First-principles data

We ran r2SCAN meta-GGA on PbSiO3 (Pm-3m, No. 221) and found that its calculated direct band gap is 3.75 eV.
We ran HSE06 hybrid DFT on cesium silver cadmium sulfide (CsAgCd3S4) (R3m, No. 160) and found that its calculated direct band gap is 0.86 eV.
We ran HSE06 hybrid DFT on beta-KTe (P63/mmc, No. 194) and found that its calculated direct band gap is 1.45 eV.
When magnesium beryllium oxide (MgBeO2) (Pna21, No. 33) is calculated with HSE06 hybrid DFT, the calculated direct band gap is 6.58 eV, the mass per unit volume is 3.01 g/cc and the energy relative to competing phases is 93 meV/atom.
We ran HSE06 hybrid DFT on lutetium hafnium oxide (Lu2Hf2O7) (P1, No. 1) and found that its calculated direct band gap is 5.54 eV, its calculated Eg (with SOC) is 5.53 eV, its mass per unit volume is 9.92 g/cc and its energy relative to competing phases is 34 meV/atom. In the lab, Lu2Hf2O7 (disordered fluorite, Fm-3m) shows a density of 9.4 g/cm³ (approximate value).
We ran r2SCAN meta-GGA on sodium cobalt sulfide (Na2Co3S4) (Cm, No. 8) and found that its calculated direct band gap is 0.43 eV.
When CdGeO3 ilmenite is calculated with r2SCAN meta-GGA, the calculated direct band gap is 2.49 eV.
We ran HSE06 hybrid DFT on LaTaON2 (Fmmm, No. 69) and found that its calculated direct band gap is 1.68 eV and its mass per unit volume is 9.28 g/cc. Experiment gives LaTaON2 (alloy, Imma) a band gap of 2.0 eV (optical measurement).